PBE run on pyrite IrSe2 finished: average volume per atom = 19 Å3/atom [expt.: IrSe2 (Pnma): volume 19.35 Å³/atom (diffraction)]
r2SCAN run on InAl5N5Sb (space group P3m1) finished: average volume per atom = 14 Å3/atom
PBE run on Al2NP (space group P3m1) finished: average volume per atom = 15 Å3/atom
MACE-MPA-0 (machine-learned potential) run on SrPBr (space group I4mm) finished: average volume per atom = 31 Å3/atom
r2SCAN run on ordered Ga0.5Al0.5P (space group P-4m2, No. 115) finished: average volume per atom = 20 Å3/atom
GFN1-xTB (tight binding) run on Ga4Al4P3As5 (space group Pm, No. 6) finished: average volume per atom = 22 Å3/atom
rigid-ion Morse (force field) run on Zn2Al2O5 (space group P63/mmc), at 4 GPa finished: average volume per atom = 10 Å3/atom
PET-MAD-S 1.6 (machine-learned potential) run on η2-AlCu (space group C2/m), +2.4% biaxial strain in the (100) plane finished: average volume per atom = 14 Å3/atom [expt.: unstrained AlCu (C2/m): volume 14.03 Å³/atom (diffraction)]